Computed values

formula	symmetry	case	method	remark	result	experiment
(0001)-oriented CdO surface	P6$_{3}$/mmc, hexagonal	7.1 Å film	DFT-HSE06	-	theoretical E$_{g}$^dir 1.721 eV	bulk CdO (Fm-3m): smallest direct gap 2.2 eV
cubic cesium hexachlorocerate(IV)	Fm-3m, No. 225	(111) slab, d_slab = 12.2 Å	DFT-PBEsol	-	theoretical E$_{g}$^dir 1.867 eV	-
Cs$_{2}$AuCuSe$_{2}$	C2/m, monoclinic	-	DFT-HSE06	-	theoretical E$_{g}$^dir 2.498 eV	-
(0 1 0)-oriented Ag$_{2}$HgSnS$_{3}$Te surface	Cm, monoclinic	16.3 Å film	DFT-HSE06	-	theoretical E$_{g}$^dir 1.508 eV	-
Co$_{2}$Se$_{3}$	-	(0001)-oriented slab, about 10 Å thick	DFT-HSE06	doubtful: the cell's symmetry or starting geometry may have kept it from a lower structure	theoretical E$_{g}$^dir 0.520 eV	-
(11-20)-oriented SrBeSbH surface	P3m1, trigonal	8.4 Å film	MS-PBEl	-	theoretical E$_{g}$^dir 1.661 eV	-
SnGeSb$_{4}$Te$_{8}$	Pm, monoclinic	2D form, 1 layer	HSEsol	-	theoretical E$_{g}$^dir 0.541 eV	-
(0 1 0)-oriented La$_{6}$PAs$_{5}$ surface	C2/m, monoclinic	12.9 Å film	DFT-HSE06	-	theoretical E$_{g}$^dir 0.571 eV	-
CsLiTeCl6	P312	(11-20) surface, 9.9 Å film	HSE03	-	theoretical E$_{g}$^dir 2.263 eV	-
(1 1 0)-oriented Mg$_{2}$ZnN$_{2}$ surface	I4/mmm, tetragonal	11.1 Å film	DFT-HSE06	-	theoretical E$_{g}$^dir 1.916 eV	-
ScSH	P-6m2	(11-20) surface, 6.9 Å film	DFT-HSE06	-	theoretical E$_{g}$^dir 2.418 eV	-
BaSbSe2F	P21/c	sheet, 2 layers	rVV10	-	theoretical E$_{g}$^dir 0.878 eV	-
BiIn2Sb3Te9	Cm	sheet, 1 layer	HSE06+D3	-	theoretical E$_{g}$^dir 0.591 eV	-
ε-InSe	-	2D form, 1 layer	HSE06@PBE	-	theoretical E$_{g}$^dir 2.365 eV	InSe (P-6m2): optical gap 2.84 eV (film, 1 layer, 300 K, photoluminescence)
(1 1 0)-oriented GaAl$_{2}$P$_{3}$ surface	C222$_{1}$, orthorhombic	5.2 Å film	DFT-r2SCAN	-	theoretical E$_{g}$^dir 2.106 eV	-
Fr₂NaAlCl₆ (francium sodium aluminum chloride)	Fm3̄m, no. 225	-	DFT-r2SCAN	-	theoretical E$_{g}$^dir 4.762 eV	-
(0 1 0)-oriented Ga$_{2}$Ge$_{2}$O$_{7}$ surface	P2$_{1}$/c, monoclinic	4.9 Å film	DFT-HSE06	-	theoretical E$_{g}$^dir 3.836 eV	-
(0 1 0)-oriented Sc$_{3}$AsTe$_{3}$ surface	P2$_{1}$/m, monoclinic	3.9 Å film	MS-PBEl	-	theoretical E$_{g}$^dir 1.177 eV	-
In3GaTe2Se2	Pm	-	HSE06+D3	doubtful: the cell may not be fully relaxed	theoretical E$_{g}$^dir 1.047 eV	-
(11-20)-oriented MgHg$_{3}$Te$_{4}$ surface	R3m, rhombohedral	6.9 Å film	HSEsol	-	theoretical E$_{g}$^dir 1.649 eV	-
NaLiTe	Pnma	(010) surface, 9.1 Å film	DFT (LDA)	-	theoretical E$_{g}$^dir 2.027 eV	-
WMoSTe3	P21/m	-	HSEsol	-	theoretical E$_{g}$^dir 1.349 eV; median photon energy hν for optical transitions 3.820 eV	-
Sc2Te3	Fddd	-	DFT-HSE06	-	theoretical E$_{g}$^dir 0.681 eV	-
(1 0 0)-oriented Fr$_{2}$SnI$_{4}$ surface	I4/mmm, tetragonal	15.3 Å film	DFT-HSE06	-	theoretical E$_{g}$^dir 1.760 eV	-